Simulation summary

PBE+SOC gives an atomically thin sheet of MoSe₂ (molybdenum(IV) selenide) an electron affinity of 3.73 eV.
MACE-MPA-0 (machine-learned potential) gives NiCo₂Fe in P4/mmm, No. 123 a volume of 11.3 Å³ per atom.
rigid-ion Morse (force field) predicts that Ti₃SrBa₂O₉ in Cmmm, No. 65 (under 10 GPa) has a volume of 11.9 Å³ per atom.
PBEsol gives Ru₂BiAsO₆ in R3, No. 146 a lattice constant a of 5.625 Å, a lattice constant c of 12.64 Å, a density of 8.371 g/cm³, a mean distance to the nearest neighbour of 2.035 Å, a shortest distance from As to its first shell of neighbours of 2.001 Å and a longest distance from As to its first shell of neighbours of 2.001 Å.
Experiment gives PdSi (Pnma) a volume of 14.65 Å³/atom (diffraction). LDA predicts that PdSi (palladium monosilicide) in F-43m, No. 216 has a volume of 19.1 Å³ per atom.
PBE predicts that NiAs-type titanium monosulphide ((0001) biaxial strain, ε = +0.75%) has a density of states within about 0.2 eV of the Fermi level of 0.673 states/eV per atom, a mean Fermi velocity of 2.634 10⁵ m/s, an energy relative to the unstrained cell of 1.314 meV/atom and a mean in-plane stress, positive in tension of 1.638 GPa.
PBE gives an atomically thin sheet of ZrSnSe₂Te₂ a lattice constant a of 3.856 Å, a lattice constant b of 7.002 Å, a mean distance to the nearest neighbour of 2.790 Å, a height between the outermost atoms of 3.751 Å, a shortest distance from Te to its first shell of neighbours of 2.916 Å and a longest distance from Te to its first shell of neighbours of 3.027 Å.
PBE gives MoP in P-6m2 (-1.5% biaxial strain in the (0001) plane, other dimensions held) a density of states within about 0.2 eV of the Fermi level of 0.369 states/eV per atom, a mean Fermi velocity of 6.515 10⁵ m/s, an energy relative to the unstrained cell of 9.736 meV/atom and a mean in-plane stress, positive in tension of -7.428 GPa.
EAM (force field) predicts that Co₂Mo in Fd-3m, No. 227 (-0.75% uniaxial strain parallel to [001]) has a volume of 13.0 Å³ per atom.
HSE06@PBE gives CdPbO₂ in Cm, No. 8 (constrained to the SnCdO₂ lattice) a calculated band gap of 1.97 eV.
PBE gives InSc₂YN₄ in P2/m, No. 10 (-0.5% uniaxial strain parallel to [001]) a longest distance from In to its first shell of neighbours of 2.411 Å and a mean transverse strain of 0.111 %.
rev-vdW-DF2 gives Mo₃WSe₈ in Pmm2, No. 25 (+2.25% uniaxial strain parallel to [100]) a lattice constant a of 3.377 Å, a lattice constant b of 12.98 Å, a lattice constant c of 5.692 Å, a density of 7.342 g/cm³, a mean distance to the nearest neighbour of 2.535 Å and a shortest distance from Mo to its first shell of neighbours of 2.534 Å.
PBE gives L12 NiPt₃ ((001) biaxial strain, ε = +0.5%) a density of states within about 0.4 eV of the Fermi level of 1.467 states/eV per atom, a largest spin moment on one atom of 0.875 μB, an energy relative to the unstrained cell of 0.630 meV/atom and a mean in-plane stress, positive in tension of 1.332 GPa.
PBE0 gives α-caesium perrhenate in I4₁/amd, No. 141 a calculated smallest direct gap of 6.473 eV.
MACE-MPA-0 (machine-learned potential) predicts that Ba2SrHf3O9 in P4/mmm (remark: without LO-TO splitting) has a top optical phonon of 785 cm⁻¹.
r²SCAN predicts that an atomically thin sheet of BiSbTe₃ (remark: doubtful) has a hole mass (harmonic mean over directions) of 0.577 m_e.